Computed values

trinickel boride (space group Pnma, #62), (201) slab, no spin | r²SCAN+rVV10 | surface energy 2.93 J/m2
CsCe12O24 (space group R-3) | r2SCAN | shear modulus 52 GPa | Young's modulus 141 GPa
Mn₂SnO₆ (space group P-31m, #162) | r2SCAN | density 5.98 g/cm³ | energy above competing phases 3 meV/atom | cohesive energy 4.93 eV/atom
Zr₂CuAu₃In₂ (space group P-4m2, #115), (100) slab | r2SCAN | surface energy 1.20 J/m2
B₇AsO₁₂ (space group P2₁3, #198) | HSE06 | computed least direct gap 6.74 eV
IrTl (space group P4/mmm, #123) | r²SCAN+rVV10 | net moment 0.00 μB/atom
cubic strontium titanate (space group Pm-3m, #221) | the study of doping limits (r²SCAN, against HSE06's band edges) | p-type doping limit above the valence-band top 1.09 eV
Cs₂InBTe₅ (space group P-1, #2) | r²SCAN+rVV10 | bulk modulus 14 GPa
CuInZr₂S₆ (space group P-1, #2) | r²SCAN+rVV10 | volume 21.6 Å³/atom
LaCu₁₅CdZn₈Ge₇S₃₂ (space group P-4, #81) | r2SCAN | net moment 0.00 μB/atom
Cd₂Zn₂PSe₂I (space group Pc, #7) | r²SCAN+rVV10 | computed band gap 1.65 eV
CuCo₃Si₄O₁₀Cl₃ (space group Cm, #8) | r²SCAN+U+rVV10 | computed least direct gap 0.81 eV
ordered Sr₀.₂₅Ca₀.₇₅Mn₂O₄ (space group Pm, #6) | r²SCAN+U | computed band gap 2.34 eV
wurtzite indium nitride | r²SCAN+rVV10 | volume 15.5 Å³/atom; vs observed: volume 15.39 Å³/atom (diffraction)
Ta₇InTe₂ (space group P4/mmm, #123) | r²SCAN+rVV10 | shear modulus 24 GPa | Young's modulus 66 GPa
PdPtCdPb (space group Cmcm, #63) | r2SCAN | energy of formation -0.34 eV/atom
Ta₄ReN₃ (space group P-6m2, #187), (10-10) slab | r2SCAN | surface energy 2.48 J/m2
Rh₅Cd₂SiB₂ (space group Pmmm, #47) | r2SCAN | volume 13.3 Å³/atom
NiPt (space group Pmma, #51) | r2SCAN | volume 13.2 Å³/atom
Ca₂LaCd₂Ge₂O₈(AsO₄) (space group Ibca, #73) | r2SCAN | density 5.38 g/cm³ | energy above competing phases 20 meV/atom | cohesive energy 5.05 eV/atom
Y2O2Te (space group I4/mmm) | r2SCAN | net moment 0.00 μB/atom
boron monoselenide (space group R-3m, #166) | r²SCAN+rVV10 | energy of formation -0.23 eV/atom
SrMg2AlN3 (space group Pnnm) | HSE06 | computed band gap 2.97 eV
CeThO4 (space group P4/mmm), (101) surface | PBEsol | surface energy 0.86 J/m2